Computed values

r²SCAN+rVV10 gives Bi4Po3Se3 in No. 8 a V/N of 32.9 A^3/atom. r²SCAN+rVV10 gives Sr2PdBi3 in No. 25 a V/N of 32.5 A^3/atom. r2SCAN predicts that Ca3MgIn in No. 63 has a V/N of 31.9 A^3/atom. r2SCAN gives Yb5Co4Si14 in P21/c a V/N of 15.9 A^3/atom. As measured, it has a volume of 15.66 Å³/atom (diffraction). r2SCAN gives SrMgSn(PO4)2 in No. 2 a V/N of 14.6 A^3/atom. r2SCAN predicts that Zr5SnSb3 in No. 193 has a V/N of 22.1 A^3/atom. r²SCAN+rVV10 predicts that Fr2Zn3S4 in No. 72 has a V/N of 25.9 A^3/atom. r2SCAN gives Ni2Rh2IrPt2 in No. 12 a V/N of 13.6 A^3/atom. r2SCAN gives Mg5InSn4 in No. 123 a V/N of 23.6 A^3/atom. r2SCAN predicts that BeMoN2 in P63mc has a V/N of 8.9 A^3/atom. r²SCAN+rVV10 gives AgSbSe in No. 62 a V/N of 28.9 A^3/atom. r2SCAN predicts that CaHfNi2 in No. 123 has a V/N of 17.9 A^3/atom.